DFT (PBEsol) run on thiospinel CuTi2S4 finished: formation energy = -1.24 eV per atom
PET-OMAD-S (machine-learned potential) run on CdI2-type SnSe2 (remark: doubtful: it includes the strain energy of another functional's geometry) finished: formation energy = -0.34 eV per atom; vs experiment: formation enthalpy -125 kJ/mol (298 K)
WC run on SrCu2Sb2 [#129], (1 1 0) surface, film thickness 6.8 Å finished: theoretical band gap = 0.00 eV; vs experiment: bulk SrCu2Sb2 (P4/nmm): band gap 0 eV (a metal, no gap)
DFT-LDA run on NiAs-type CrSb, (11-20) surface, film thickness 8.0 Å (remark: doubtful: it includes the strain energy of another functional's geometry) finished: surface energy = 1.31 J/m²